Simulation summary

| Formula | Space group | System | Method | Remark | Calculated band gap [eV] | experiment |
|---|---|---|---|---|---|---|
| cubic Na2O4W | - | - | DD-r2SCANH with spin-orbit coupling | - | 8.9 | - |
| S4SnZr | P-3m1, no. 164 | - | hybrid DFT (HSE06) | - | 1.8 | - |
| KCuO | I4/mmm | - | hybrid DFT (HSE06) | - | 2.9 | - |
| AcB4Ir4 | P4_2/n, no. 86 | - | DFT (r2SCAN) | - | 0.0 | - |
| B1 EuS | - | - | hybrid DFT (HSE06) | - | 0.8 | optical gap 1.65 eV (absorption edge) |
| AlCuSeTe | I2_12_12_1, no. 24 | - | hybrid DFT (HSE06) | - | 1.8 | - |
| InO4Sb | P2/c, no. 13 | - | hybrid DFT (HSE06) | - | 2.7 | - |
| GeO5S | C2/c, no. 15 | - | hybrid DFT (HSE06) | - | 5.6 | - |
| YSnSbO6 | P312 | - | hybrid DFT (HSE06) | - | 5.0 | - |
| IrPt5Sn2 | I4mm, no. 107 | - | DFT (r2SCAN) | - | 0.0 | - |
| LiN2P | I-42d, no. 122 | - | DFT (r2SCAN) | - | 4.3 | - |
| GePt3 | R-3c, no. 167 | nonmagnetic calculation | r2SCAN+rVV10 | - | 0.0 | - |
| Ga2Al2SeS5 | P2/m | - | hybrid DFT (HSE06) | - | 2.5 | - |
| SrHgP2S6 | P312 | - | hybrid DFT (HSE06) | - | 2.4 | - |
| BiSCl | R-3m | - | DD-RSH-CAM with spin-orbit coupling | - | 1.9 | BiSCl (Pnma): band gap 1.9 eV (powder) |
| ITe2 | P2_1/m, no. 11 | - | r2SCAN+rVV10 | - | 0.0 | ITe2 (phase not stated): band gap 0.69 eV (single crystal, thermal gap from conductivity, electrical conductivity vs temperature) |
| F6KSiTl | F-43m, no. 216 | - | hybrid DFT (HSE06) | - | 7.1 | - |
| BrLaO | P4/nmm, no. 129 | - | hybrid DFT (HSE06) | - | 5.2 | band gap 5.35 eV (powder, diffuse reflectance) |
| Cu3LiSe4Sr2 | Pmn2_1, no. 31 | - | hybrid DFT (HSE06) | - | 2.0 | - |
| Ag4Ca7Si4 | Imm2, no. 44 | - | DFT (r2SCAN) | - | 0.0 | - |
| Li2O5Si2 | Ccc2, no. 37 | - | DD-r2SCANH | - | 9.7 | - |
| BaCu4Sc | P6/mmm, no. 191 | - | DFT-PBE | - | 0.0 | - |
| I2Li4Te | P-3m1, no. 164 | - | hybrid DFT (HSE06) | - | 4.0 | - |
| DyMgPd | P-62m, no. 189 | - | DFT (r2SCAN) | 4f levels left out | 0.0 | - |
| CsSiHS | P21/m | - | hybrid DFT (HSE06) | - | 1.9 | - |
| FNdS | P4/nmm, no. 129 | - | DFT (r2SCAN) | 4f levels left out | 1.7 | optical gap 2.6 eV (tetragonal, PbFCl type, diffuse reflectance) |
| Ga2Os2Ti | I4/mmm, no. 139 | - | DFT (r2SCAN) | - | 0.1 | - |
| Tl2TeCl6 | Fm-3m | - | hybrid DFT (HSE06) | - | 3.1 | - |
| Ba2NiP | Amm2, no. 38 | - | DFT (r2SCAN) | - | 0.0 | - |
| B6O13Zn4 | I-43m, no. 217 | - | hybrid DFT (HSE06) | - | 5.5 | band gap 5.82 eV (powder, absorption spectroscopy) |
| CsLi2O2Rb | C2/m, no. 12 | - | optB86b-vdW | - | 2.5 | - |
| ZrS2 | P63mc | - | r2SCAN+D4 | - | 1.4 | ZrS2 (phase not stated): band gap 1.68 eV (single crystal, 298 K, indirect, E perpendicular to c, optical transmission) |